monoclinic LiZnCl₃ in C2/m, nanosheet, 1-layer by optPBE-vdW → ionization energy 8.08 eV
trigonal HfPdSi in P31m, neutral silicon vacancy (next to 3 Hf and 6 Pd), supercell of 27 atoms by r²SCAN (remark: doubtful: the average over energy may be far from the value at the Fermi level itself, and can even change the other way) → density of states within about 0.4 eV of the Fermi level 0.367 states/eV per atom
Au₂AgZn, (110)-oriented film, t ≈ 10 Å, outermost Ag atoms replaced with Cu by HSE → computed band gap 0.00 eV
TiSnPt2S8 in P3m1, neutral Pt vacancy (site 1 of 2), 36-atom cell by r2SCAN+rVV10 (remark: doubtful: the moment doesn't fit the electron count, so bands are partly filled on this k-mesh) → net spin moment of the cell 2.75 μB, largest spin moment on one atom 0.460 μB
orthorhombic Sr₂PdO₄ (0 1 0) in Pbam, 9.8 Å thick film by r²SCAN → electron affinity 3.03 eV
MoAl5 in P6322, Pt substituting for Al (site 1 of 3), 1 in 30 by r²SCAN → density of states within about 0.4 eV of the Fermi level 0.325 states/eV per atom
AsOF in P21/c, Ge substituting for As, 1 in 8 by HSE06+D3 → computed widest gap near the Fermi level 2.476 eV, computed gap between filled and empty levels 2.294 eV, net spin moment of the cell 1 μB, largest spin moment on one atom 0.391 μB
hexagonal LiCdBO₃ in P6̄, neutral lithium antisite on the cadmium site, 36-atom simulation cell, with respect to the elemental phases by GGA-PBEsol → formation energy 0.01 eV
orthorhombic NbNi₃ (0 0 1) in Pmmn, 9.0 Å thick film by r²SCAN → density of states within about 0.2 eV of the Fermi level 0.652 states/eV per atom
tetragonal Cs₂AuBr₇ (1 0 0) in I4/mmm, 15.9 Å thick film by BLYP (remark: doubtful: it includes the strain energy of another functional's geometry) → surface energy 0.08 J/m²
orthorhombic CrNiP in Pnma by GGA-PBEsol (remark: not the ground state) → magnetic moment 0.42 μB per atom; vs measured: net moment = 0.272 μB/atom (with 9.7% by weight of a second CrNiP phase, at 4.2 K, from an Arrott plot of magnetisation, on a polycrystal)
tetragonal Ba₂Mg₄Sn₃Ge in P4̄m2, neutral tin vacancy (5-fold site), supercell of 30 atoms by HSE → density of states within about 0.4 eV of the Fermi level 0.148 states/eV per atom
Sn4O3Se3Te2 in Pm by r2SCAN+rVV10 → formation energy -0.65 eV per atom
tetragonal Ti₂Ni₂Cu₂InAl in P4̄m2, neutral copper antisite on the titanium site (14-fold site), supercell of 32 atoms by HSEsol → density of states within about 0.4 eV of the Fermi level 0.338 states/eV per atom
beta-RbSiH₃ (0 0 1), 13.2 Å thick film by HSE → electron affinity 1.68 eV
orthorhombic TaNb₁₂Sb₃ in Pmmm, titanium replacing niobium (site 3 of 5), 8.33% Ti doping by WC → density of states within about 0.4 eV of the Fermi level 0.869 states/eV per atom
Mo4S7Te in P3m1 by r2SCAN+D3(BJ) → lattice constant a 3.211 Å, lattice constant c 25.13 Å
Cd4PbSn3S8 in Pmm2 by r²SCAN → density 5.786 g/cm³, mean distance to the nearest neighbour 2.759 Å, lattice constant a 3.991 Å, lattice constant b 11.44 Å, lattice constant c 7.981 Å, mean distance from Pb to its 6 nearest neighbours 2.944 Å
LaFeIrSi2 in I-4m2, (100) surface, 12.2 Å film by HSE (remark: doubtful: it includes the strain energy of another functional's geometry) → surface energy 0.97 J/m²
Nb3Te4 in P63/m, Cd substituting for Nb, 1 in 18 by SevenNet-0 (machine-learned potential) → substitution energy 1.12 eV
Mg3MnO4 in I4/mmm by PBEsol+SOC (remark: not the ground state) → magnetic moment 0.62 μB per atom
orthorhombic La₂WN₄ (0 0 1) in Fddd, 9.8 Å thick film by BEEF-vdW (remark: doubtful: it includes the strain energy of another functional's geometry) → surface energy 0.99 J/m²
trigonal Ti₆N₂O (101̄0) in P3̄1m, 13.4 Å thick film by r2SCAN+D3(BJ)-ATM → density of states within about 0.2 eV of the Fermi level 0.621 states/eV per atom
orthorhombic CsAuZnTe₂ in Cmme, mercury replacing gold, 25% Hg doping by r²SCAN → lattice constant a 6.536 Å, lattice constant b 14.77 Å, lattice constant c 7.455 Å, mean distance from the doped site to its 2 nearest neighbours 3.027 Å, change in volume per atom 2.307 %
orthorhombic Cd₂Hg₂SeTe₃ in Amm2, sulfur replacing tellurium (site 2 of 2), 1/12 substitution by r²SCAN → computed gap between filled and empty levels 0.142 eV
TiMoC in R3m, neutral Ti vacancy (site 1 of 2), 24-atom cell by r²SCAN → mean outward shift of the defect site's first shell of neighbours 0.025 Å, largest shift of a host atom 0.133 Å
Ca3Au4Ge2 in C2/m, (110) surface, 8.2 Å film by HSE (remark: doubtful: it includes the strain energy of another functional's geometry) → surface energy 0.93 J/m²
monoclinic Cd₂HgZn₃Se₆ in Cm, neutral mercury antisite on the cadmium site (site 1 of 2), 36-atom simulation cell, with respect to the elemental phases by PET-OMAD-S (machine-learned potential) → formation energy 0.75 eV
trigonal Hf₃Zr₂S₈Te₂ in P3̄m1, phosphorus replacing sulfur (site 1 of 4), 1/32 substitution by HSE06+D3(BJ) → substitution energy 2.09 eV
Sr3Lu4O9 in R32 by r²SCAN → volume 15.4 Å³ per atom
trigonal LaSc₂NO₂ (112̄0) in P3̄m1, 8.0 Å thick film by GGA-PBEsol → surface energy 2.04 J/m²
Ti2V2Mn in I4/mmm, (101) surface, 11.8 Å film by WC → density of states within about 0.2 eV of the Fermi level 1.274 states/eV per atom